r2SCAN gives TiO2 [C2] an atomic volume of 14.1 Å³/atom. When TiO2 (P42/mnm) is measured, the volume is 10.41 Å³/atom (diffraction). r2SCAN+U+rVV10 gives FeHMnO3 [No. 36] an atomic volume of 9.9 Å³/atom. r2SCAN gives PRhSc [No. 129] an atomic volume of 15.6 Å³/atom. r2SCAN gives Al7C [No. 10] an atomic volume of 15.3 Å³/atom. r2SCAN predicts that MnNiSc6 [No. 26] has an atomic volume of 21.3 Å³/atom. r2SCAN gives BGaN2 [No. 4] an atomic volume of 9.3 Å³/atom. r2SCAN+rVV10 gives Mo3Te5 [No. 194] an atomic volume of 24.6 Å³/atom. r2SCAN gives Cu3GdO3 [No. 56] an atomic volume of 13.9 Å³/atom. r2SCAN gives Mo9Si [No. 2] an atomic volume of 15.3 Å³/atom. r2SCAN gives MoNaO6Si2 [No. 15] an atomic volume of 11.1 Å³/atom. r2SCAN gives H12Mg3Rh2 [No. 147] an atomic volume of 8.4 Å³/atom. r2SCAN+rVV10 predicts that GeHgTe4Tl2 [No. 121] has an atomic volume of 31.6 Å³/atom. In the lab, it shows a volume of 30.85 Å³/atom (175 K, diffraction). r2SCAN+U predicts that SrCa2MnAsF5 [P63mc] has an atomic volume of 16.9 Å³/atom. r2SCAN predicts that Pt4Si [P4/nmm] has an atomic volume of 15.4 Å³/atom. r2SCAN+rVV10 predicts that Be2Te3Zn [No. 5] has an atomic volume of 24.2 Å³/atom. r2SCAN predicts that AlTiN2 [R-3m] has an atomic volume of 8.9 Å³/atom.